1. Si: PBEsol on HSE06 bands with spin–orbit coupling μn (directional avg., T = 300 K) 1478 cm2/V·s, Tr(μh)/3 at room temperature 554.6 cm2/V·s [measured: electron mobility = 1400 cm²/(V s) (diamond structure, 293 K), hole mobility = 0.048 m²/(V s) (diamond cubic, 298 K)]
2. zinc-blende BP (F-43m), +3% biaxial strain in the (001) plane: PBEsol on HSE06 bands with spin–orbit coupling μn (directional avg., T = 300 K) 2120 cm2/V·s, directionally averaged electron mobility in the plane of the applied strain at room temperature 2962 cm2/V·s, electron mobility perpendicular to the strained plane at room temperature 436.3 cm2/V·s, Tr(μh)/3 at room temperature 7629 cm2/V·s, in-plane averaged hole mobility μh (strained plane, T = 300 K) 8412 cm2/V·s, hole mobility μh normal to the plane of strain at room temperature 6063 cm2/V·s [measured: unstrained BP (zincblende, F-43m): electron mobility = 40 cm²/(V s) (300 K, approximate), hole mobility = 500 cm²/(V s) (300 K, heavy holes)]
3. wurtzite BN: PBEsol on HSE06 bands with spin–orbit coupling μn (directional avg., T = 300 K) 2493 cm2/V·s, basal-plane component of the electron mobility tensor at room temperature 2272 cm2/V·s, electron mobility parallel to c at room temperature 2935 cm2/V·s, Tr(μh)/3 at room temperature 486.7 cm2/V·s, in-plane (ab) hole mobility at room temperature 548.9 cm2/V·s, hole mobility parallel to c at room temperature 362.5 cm2/V·s [measured: BN (cubic, F-43m): electron mobility = 200 cm²/(V s) (300 K), hole mobility = 500 cm²/(V s) (300 K, p-type, acceptor concentration 5e18 cm-3), hole mobility = 500 cm²/(V s) (300 K); BN (zincblende, F-43m): electron mobility = 200 cm²/(V s) (n-type, highest achieved, donor density 6e16 cm-3)]
4. 3C-SiC (F-43m), -2.4% uniaxial strain along [110]: PBEsol on HSE06 bands with spin–orbit coupling μn (directional avg., T = 300 K) 2368 cm2/V·s, μe along the stress axis at room temperature 2024 cm2/V·s, average μe perpendicular to the stress direction at room temperature 2540 cm2/V·s, Tr(μh)/3 at room temperature 380.8 cm2/V·s, hole mobility along the stress direction at room temperature 800.2 cm2/V·s, average hole mobility perpendicular to the stress at room temperature 171.1 cm2/V·s [measured: unstrained SiC (3C, F-43m): hole mobility = 40 cm²/(V s) (298 K); unstrained SiC (β, F-43m): electron mobility = 0.1 m²/(V s) (300 K, intrinsic)]
5. 2H-S2Sn (#164): PBEsol on HSE06 bands with spin–orbit coupling μn (directional avg., T = 300 K) 74.48 cm2/V·s, basal-plane component of the electron mobility tensor at room temperature 78.91 cm2/V·s, electron mobility parallel to c at room temperature 65.62 cm2/V·s, directionally averaged electron mobility in the plane of the applied strain at room temperature 78.91 cm2/V·s, electron mobility perpendicular to the strained plane at room temperature 65.62 cm2/V·s, Tr(μh)/3 at room temperature 17.26 cm2/V·s [measured: electron mobility = 50 cm²/(V s) (single crystal), electron mobility = 18 cm²/(V s) (Hall mobility, n-type), electron mobility = 51.5 cm²/(V s) (295 K, Hall mobility, highest value in a review's table)]
6. ZnO (F-43m), at 5 GPa: PBEsol on HSE06 bands with spin–orbit coupling μn (directional avg., T = 300 K) 267.1 cm2/V·s [measured: ZnO (phase not stated): electron mobility = 205 cm²/(V s) (single crystal, 1e+17 carriers per cm³, 298 K, n-type, undoped, as-grown from gas phase)]